## trigonal In3NAs2 (space group P3m1)
PBEsol results
mean atomic volume: 23.5 A^3/atom

## Ca3Ga (space group Fm-3m), at 6 GPa
r2SCAN results
mean atomic volume: 25.5 A^3/atom

## trigonal In2SeS (space group P-3m1)
PBE+D3(BJ) results
mean atomic volume: 27.9 A^3/atom

## monoclinic GeSiN2O (space group P21), (100) biaxial strain, ε = -3%
PBE results
mean atomic volume: 12.6 A^3/atom

## monoclinic ZnV2O6 (space group C2), uniaxial [001] strain of +1.5%
PBEsol results
mean atomic volume: 13.3 A^3/atom
expt.: unstrained ZnV2O6 (C2): volume = 11.07 Å³/atom (diffraction)

## trigonal HfSSe (space group P3m1)
PET-OMAD-S+D3(BJ) (machine-learned potential) results
mean atomic volume: 21.4 A^3/atom

## GeBi2Sb2Te7 (space group P3m1), +0.5% biaxial strain in the (0001) plane
rev-vdW-DF2 results
mean atomic volume: 32.6 A^3/atom

## monoclinic InGaAl2Se6 (space group Cm), (001) biaxial strain, ε = +1.2%
PET-MAD-S 1.6+D3(BJ) (machine-learned potential) results
mean atomic volume: 27.7 A^3/atom

## monoclinic SnCl4 (space group P2/c), (001) biaxial strain, ε = +2.4%
PBE+D3(BJ) results
mean atomic volume: 28.2 A^3/atom

## trigonal InAlP2 (space group P3m1)
PET-OMat-S (machine-learned potential) results
mean atomic volume: 23.5 A^3/atom

## trigonal CaMg2Sb2 (space group P-3m1), (0001) biaxial strain, ε = +0.75%
LDA results
mean atomic volume: 27.3 A^3/atom
expt.: unstrained CaMg2Sb2 (P-3m1): volume = 28.51 Å³/atom (diffraction)

## body-centered cubic Zr
PBE results
mean atomic volume: 22.8 A^3/atom
expt.: volume = 23.72 Å³/atom (diffraction)

## tetragonal Mo3Al5 (space group P4/mmm)
PET-OMAD-S (machine-learned potential) results
mean atomic volume: 15.0 A^3/atom

## monoclinic Sn5Ge3O8 (space group Cm), P = 0.5 GPa
LDA results
mean atomic volume: 15.3 A^3/atom

## Cd6Se5Te (space group Cm), +1.5% biaxial strain in the (010) plane
Stillinger-Weber (force field) results
mean atomic volume: 29.2 A^3/atom

## Cd4SeSTe2 (space group P2/m)
MACE-MPA-0 (machine-learned potential) results
mean atomic volume: 25.5 A^3/atom

## In3AlSb4 (space group Cm), +1% biaxial strain in the (010) plane
r2SCAN results
mean atomic volume: 34.1 A^3/atom

## hexagonal WMoS4 (space group P-6m2)
PBE+D3(BJ) results
mean atomic volume: 17.4 A^3/atom

## CuGaW2O8 (space group P2)
RPBE results
mean atomic volume: 11.5 A^3/atom

## orthorhombic AgGaSeS (space group I212121)
LDA results
mean atomic volume: 22.0 A^3/atom

## orthorhombic HfWO5 (space group Pmn21), (100) biaxial strain, ε = +1%
MACE-MPA-0 (machine-learned potential) results
mean atomic volume: 14.9 A^3/atom

## monoclinic PtPdNi2Si4 (space group Pm), (010) biaxial strain, ε = -1.2%
RPBE results
mean atomic volume: 13.9 A^3/atom

## shandite Co3Sn2S2, FM
vdW-DF-cx results
mean atomic volume: 15.2 A^3/atom
expt.: Co3Sn2S2 (R-3m): volume = 15.54 Å³/atom (diffraction)

## monoclinic Ga2Al2SiO8 (space group C2/m), (001) biaxial strain, ε = -0.8%
PBE results
mean atomic volume: 10.1 A^3/atom

## monoclinic Ru3RhCo2Al6 (space group Cm), (001) biaxial strain, ε = -3.6%
PBE results
mean atomic volume: 12.3 A^3/atom

## orthorhombic Ba2ZrTiO6 (space group Pmm2)
PBEsol results
mean atomic volume: 13.8 A^3/atom

## rhombohedral CuBiO2 (space group R-3m)
WC results
mean atomic volume: 13.1 A^3/atom

## tetragonal InNaO (space group P4/mmm), (110) biaxial strain, ε = +2.25%
PBE results
mean atomic volume: 18.0 A^3/atom

## chalcopyrite CuAlS2 (space group I-42d), uniaxial [100] strain of +2%
PBE results
mean atomic volume: 18.9 A^3/atom
expt.: unstrained CuAlS2 (I-42d): volume = 18.38 Å³/atom (diffraction)

## NbSnS4 (space group P-6m2)
optB88-vdW results
mean atomic volume: 21.3 A^3/atom

## orthorhombic As4S4TeSe (space group Imm2)
r²SCAN+D3(BJ) results
mean atomic volume: 28.3 A^3/atom

## monoclinic HfTa2NbC4 (space group Cm), (001) biaxial strain, ε = -1.5%
PET-MAD-S 1.6 (machine-learned potential) results
mean atomic volume: 11.2 A^3/atom